Crystal & Space group & observed & Functional & Remark & Result \\
\hline
CsY(SeO$_4$)$_2$ & P-3, trigonal & - & hybrid DFT (HSE06) & - & computed minimum direct energy gap 6.28 eV; computed electronic band gap E$_g$ with SOC included 6.27 eV \\
Na$_3$ScCr$_2$Te$_6$ & C2/m, monoclinic & - & hybrid DFT (HSE06) & - & computed minimum direct energy gap 1.05 eV; computed electronic band gap E$_g$ with SOC included 0.61 eV \\
perovskite HoScO$_3$ & - & HoScO3 (Pnma): band gap 5.95 eV (film, ellipsometry) & hybrid DFT (HSE06) & 4f levels left out & computed minimum direct energy gap 6.40 eV \\
Mg$_6$SeS$_5$ & C2/m, monoclinic & - & hybrid DFT (HSE06) & - & computed minimum direct energy gap 3.62 eV; computed electronic band gap E$_g$ with SOC included 3.47 eV \\
Cs$_2$KCoCl$_6$ & Immm, orthorhombic & - & r²SCAN+U+rVV10 & - & computed minimum direct energy gap 1.31 eV \\
Li$_4$RaP$_2$ & R-3m, rhombohedral & - & hybrid DFT (HSE06) & - & computed minimum direct energy gap 1.74 eV; computed electronic band gap E$_g$ with SOC included 1.29 eV; computed E$_g$^dir (with SOC) 1.72 eV \\
C$_5$H$_8$IN$_3$ & P2$_1$/c, monoclinic & - & r²SCAN+rVV10 & - & computed minimum direct energy gap 2.07 eV; computed electronic band gap E$_g$ with SOC included 1.94 eV \\
Mo2O2(PO4)(P2O7) & C2/c & - & hybrid DFT (HSE06) & - & computed minimum direct energy gap 0.27 eV \\
Ba2SrTc2N6 & C2/m & - & hybrid DFT (HSE06) & - & computed minimum direct energy gap 2.87 eV; computed electronic band gap E$_g$ with SOC included 2.68 eV \\
TlF3 & Pnma & - & hybrid DFT (HSE06) & - & computed minimum direct energy gap 3.34 eV; computed electronic band gap E$_g$ with SOC included 3.30 eV; computed E$_g$^dir (with SOC) 3.30 eV \\
KPbScBr6 & P-31c & - & hybrid DFT (HSE06) & - & computed minimum direct energy gap 4.30 eV; computed electronic band gap E$_g$ with SOC included 3.94 eV; computed E$_g$^dir (with SOC) 3.94 eV \\
Ga$_2$SnTe & I-42d, tetragonal & - & hybrid DFT (HSE06) & - & computed minimum direct energy gap 0.70 eV; computed electronic band gap E$_g$ with SOC included 0.50 eV; computed E$_g$^dir (with SOC) 0.50 eV \\
CuMnGaS3 & Cm & - & hybrid DFT (HSE06) & - & computed minimum direct energy gap 2.07 eV \\
AgMg$_4$(AsO$_4$)$_3$ & I-42d, tetragonal & - & hybrid DFT (HSE06) & - & computed minimum direct energy gap 4.05 eV; computed electronic band gap E$_g$ with SOC included 3.88 eV \\
Sr3ScAs3 & Pnma & - & hybrid DFT (HSE06) & - & computed minimum direct energy gap 2.00 eV; computed electronic band gap E$_g$ with SOC included 1.81 eV \\
tetragonal LiYbF$_4$ & - & - & hybrid DFT (HSE06) & - & computed minimum direct energy gap 6.70 eV \\